Cr4As3 (Cm): calculated and measured properties

Volume: calculated: r2SCAN meta-GGA 16.26 Å³/atom | lab: 15.15 Å³/atom (diffraction)